Crystal & Symmetry & Case & measured & Method & Remark & Calculated E$_{gap}$ [eV] \\
\hline
Sc$_4$HfZrSi$_2$O$_{14}$ & Cm & - & - & SCAN & - & 5.30 \\
NaMnF3 & Pm-3m & - & - & PBEsol0 & not the ground state & 3.37 \\
Hg$_2$P$_3$Cl & C2/c & uniaxial [100] strain of +1.6% & - & HSE06@PBE & - & 1.62 \\
InGa$_3$AlN$_5$ & Cm & - & - & DFT-PBE & - & 1.24 \\
ordered Mg$_{0.25}$Zn$_{0.75}$O & Cm & - & Mg0.25Zn0.75O (alloy, wurtzite, P63mc): band gap = 3.8 eV (film, 300 K, optical absorption) & DFT (LDA) & - & 1.28 \\
CaTi2SnO6 & Fm-3m & on the lattice of PbTi2SnO6 & - & DFT-PBE & - & 1.49 \\
Ga8P3NAs4 & R3m & - & - & hybrid DFT (HSE06) & - & 0.00 \\
AuGaSeTe & - & atomically thin sheet & - & revPBE & - & 0.00 \\
RbK5Cl6 & C2/m & - & - & PBE0 & - & 7.22 \\
Li$_3$Bi & P6$_3$/mmc & - & Li3Bi (Fm-3m): band gap = 0.7 eV (thermal gap) & DFT-PBEsol & - & 0.00 \\
SnSSe & - & atomically thin sheet & - & hybrid DFT (HSE06) & - & 1.66 \\
W2Mo2S3Se5 & P3m1 & -3% biaxial strain in the (0001) plane, other dimensions held & - & DFT (LDA) & - & 0.49 \\
ordered GeS$_{0.25}$Se$_{0.75}$ & Pm & -2% equibiaxial strain in (001) & GeS0.25Se0.75 (alloy, Pnma): band gap = 1.27 eV (nanostructure, diffuse reflectance) & PBE0 & - & 1.56 \\
HgZnS2 & R3m & - & - & GLLB-SC & - & 1.14 \\
BaNbO$_2$S & P4/mmm & - & - & PW91 & - & 0.00 \\
ordered GaP$_{0.5}$Sb$_{0.5}$ & P-4m2 & ordered, space group P-4m2, 33% unlike pairs & - & HSE06@PBE & - & 0.94 \\